First-principles data

## rhombohedral ScTaPd2Ge2 in R3m, fixed ScTaPd2Sn2 cell
BLYP results
calculated smallest direct gap: 0.921 eV

## Y3Sc2InN6 in P3m1
HSE06 results
calculated smallest direct gap: 2.019 eV

## orthorhombic InAl2As2Sb in Imm2, uniaxial [010] strain of +1.6%
LDA results
calculated smallest direct gap: 0.602 eV

## trigonal ScGe2SbTe5 in P3m1
rev-vdW-DF2 results
calculated smallest direct gap: 0.383 eV

## rock-salt PbTe in Fm-3m
GW (G0W0@PBE) results
calculated smallest direct gap: 0.990 eV
measured: smallest direct gap = 0.32 eV (rocksalt, 300 K)

## In2Ga3P2As3 in Cm, +0.5% biaxial strain in the (010) plane
HSE06@PBE results
calculated smallest direct gap: 1.125 eV

## tetragonal KAgIn2Se4 in I-4
HSEsol results
calculated smallest direct gap: 1.347 eV

## rhombohedral CdZnAsI in R3m, -3% biaxial strain parallel to (0001)
HSE06 results
calculated smallest direct gap: 0.386 eV

## tetragonal TiWO5 in I4mm
PBE results
calculated smallest direct gap: 0.749 eV

## monoclinic MgZnSi2N4 in Pc, +5.4% shear deformation between [010] and [001]
PW91 results
calculated smallest direct gap: 3.780 eV

## trigonal SnPBr in P3m1, fixed SnAsBr cell
TPSS results
calculated smallest direct gap: 1.115 eV

## rhombohedral PbSi5N8 in R-3m, +1.5% biaxial strain parallel to (0001)
HSE06@PBE results
calculated smallest direct gap: 2.150 eV

## 2H-CuInO2 in P63/mmc
HSEsol results
calculated smallest direct gap: 2.640 eV

## Ga2PAs in Cm, -0.8% uniaxial strain along [001]
HSE06@PBE results
calculated smallest direct gap: 1.683 eV
measured: GaP0.5As0.5 (alloy, F-43m): smallest direct gap = 2.04 eV (polycrystal, 1e+17 carriers per cm³, 300 K, electroreflectance)

## rhombohedral LuPb2TaO6 in R3, fixed LaPb2TaO6 cell
PBEsol results
calculated smallest direct gap: 2.276 eV

## orthorhombic NaCaI3 in Pnma
PBE results
calculated smallest direct gap: 3.530 eV

## orthorhombic Ca2MgZnN2I2 in Cmm2
HSE06@PBE results
calculated smallest direct gap: 1.764 eV

## trigonal MgZn2O3 in P3m1, under 12 GPa
GW (G0W0@PBE) results
calculated smallest direct gap: 2.978 eV
measured: MgZn2O3 (alloy, P63mc): band gap = 3.99 eV (film, optical transmission)

## rhombohedral SiC in R-3m
HSE03 results
calculated smallest direct gap: 2.455 eV
measured: SiC (cubic, F-43m): smallest direct gap = 6.0 eV (300 K)

## trigonal HgAs2O6 in P-31m, +0.75% biaxial strain parallel to (0001)
PBE results
calculated smallest direct gap: 0.952 eV

## wurtzite GeC, initial structure: wurtzite
HSEsol results
calculated smallest direct gap: 3.965 eV

## CuPt-ordered Ga0.5Al0.5As in R3m
GW (G0W0@PBE) results
calculated smallest direct gap: 1.478 eV

## wurtzite GaN
PBE results
calculated smallest direct gap: 1.712 eV
measured: band gap = 3.4 eV (2H)

## tetragonal BaTiO3 in P4mm, +0.5% biaxial strain parallel to (001)
PBEsol+U results
calculated smallest direct gap: 2.223 eV
measured: unstrained BaTiO3 (tetragonal, P4mm): smallest direct gap = 3.05 eV (single crystal, 298 K, from k^2 extrapolation, optical absorption edge)